First-principles data

1. orthorhombic AlBa [Cmcm]: LDA average volume per atom 34.4 Å3/atom
2. orthorhombic Au$_2$KCsSe$_2$ [Amm2]: HSE average volume per atom 35.8 Å3/atom
3. monoclinic Sn$_2$ZrY [Pm]: HSE03 average volume per atom 24.9 Å3/atom
4. tetragonal ordered Sn$_{0.5}$Si$_{0.5}$O$_2$ [I4$_1$/a]: PET-OMat-S (machine-learned potential) average volume per atom 10.1 Å3/atom
5. tetragonal BSi$_2$As [I$\bar{4}$2d], under biaxial strain of +1% in the (100) plane: r²SCAN average volume per atom 16.5 Å3/atom
6. tetragonal cadmium indium sulfide [I$\bar{4}$]: LDA average volume per atom 24.0 Å3/atom [measured: CdIn2S4 (Fd-3m): volume = 22.48 Å³/atom (diffraction)]
7. cubic AlSc$_3$ [Pm$\bar{3}$m]: SevenNet-0 (machine-learned potential) average volume per atom 21.7 Å3/atom
8. tetragonal CoAgP [P4/nmm]: HSE average volume per atom 14.0 Å3/atom
9. tetragonal Ga$_2$Se$_2$Te [I4$_1$md]: r²SCAN average volume per atom 29.2 Å3/atom [measured: volume = 28.26 Å³/atom (diffraction)]
10. arsenopyrite-type iridium pernitride: PET-OMat-S (machine-learned potential) average volume per atom 9.4 Å3/atom
11. rutile iridium oxide, uniaxial strain ε = -2% along [110]: SevenNet-0 (machine-learned potential) average volume per atom 10.9 Å3/atom [measured: unstrained IrO2 (P42/mnm): volume = 10.68 Å³/atom (diffraction)]
12. rhombohedral manganese [R$\bar{3}$m], under biaxial strain of -2% in the (0001) plane: MS-B86bl average volume per atom 10.1 Å3/atom [measured: unstrained Mn (I-43m): volume = 12.21 Å³/atom (298 K, diffraction)]
13. ScInAl2N4 [P2/m], -1% biaxial strain in the (001) plane: MACE-MPA-0 (machine-learned potential) average volume per atom 10.2 Å3/atom
14. Ag2HgGeSe2Te2 [Fmm2], -1.5% uniaxial strain along [100]: LDA average volume per atom 27.8 Å3/atom
15. Al4Pt2GaSi [P-6m2]: r²SCAN+rVV10+SOC average volume per atom 15.8 Å3/atom
16. tetragonal MgKBN$_2$ [I$\bar{4}$m2]: r²SCAN average volume per atom 18.4 Å3/atom